Computed values

HfZrSe3Te (Pm), 2D sheet, 3-layer
functional: DFT (PBEsol)
work function: 5.07 eV

PtCu (P-6m2), (11-20) surface, 4.1 Å film
functional: DFT (PBE)
work function: 4.97 eV

B2 ZrRu (Pm-3m), (110) slab, 4.6 Å thick layer
functional: DFT (LDA)
work function: 4.31 eV

EuB6 (europium hexaboride) (Pm-3m), (110) slab, 5.8 Å thick layer
functional: r2SCAN+rVV10
work function: 5.09 eV
experiment: EuB6 (Pm-3m): work function 4.9 eV (thermionic constant term, thermionic emission)

ordered Hf0.5Ti0.5Si, slab model of the (100) surface, ≈7-Å-thick layer with the outermost Ti substituted by Nb, indices in the ordered crystal's lattice basis
functional: r2SCAN+rVV10
work function: 4.01 eV

Fe2CoNi (Cmcm), (001) slab, 4.1 Å thick layer
functional: DFT (PBEsol)
work function: 4.83 eV

NaCl-type tin(II) selenide, (110) slab, 6.3 Å thick layer
functional: SCAN
work function: 4.16 eV
experiment: SnSe (Pnma): work function 3.9 eV

WP (tungsten phosphide) (I41md), (110) slab, 3.4 Å thick layer
functional: DFT (PBE)
work function: 4.32 eV

TaRuNiAl (P4mm), (110) surface, 8.6 Å film
functional: DFT (PBEsol)
work function: 4.51 eV

HfZr2TiN2 (Amm2), (010) slab, 11.5 Å thick layer
functional: DFT (PBE)
work function: 3.37 eV

NiAl (nickel monoaluminide) (P6/mmm), (10-11) slab, 4.8 Å thick layer
functional: DFT (PBE)
work function: 3.93 eV
experiment: NiAl (Pm-3m): work function 4.8 eV (single crystal, (110) face)

IrCo2Ni, slab model of the (100) surface, ~10 Å slab cut parallel to {100} of the tetragonal parent structure, with Pt occupying the outermost Co sites
functional: DFT (PBE)
work function: 5.00 eV

rock-salt hafnium monocarbide, (001) slab, 7.0 Å thick layer
functional: r2SCAN+SOC
work function: 3.82 eV
experiment: HfC (Fm-3m): work function 3.4 eV

WMoC (P21/c), (001) surface, 6.0 Å film
functional: DFT (LDA)
work function: 4.21 eV

TiGeSi (F222), (110) surface, 8.5 Å film
functional: DFT (PBE)
work function: 3.98 eV

LiNbO3-type lithium osmate, (11-20) slab, 7.6 Å thick layer
functional: DFT (PBE)
work function: 5.20 eV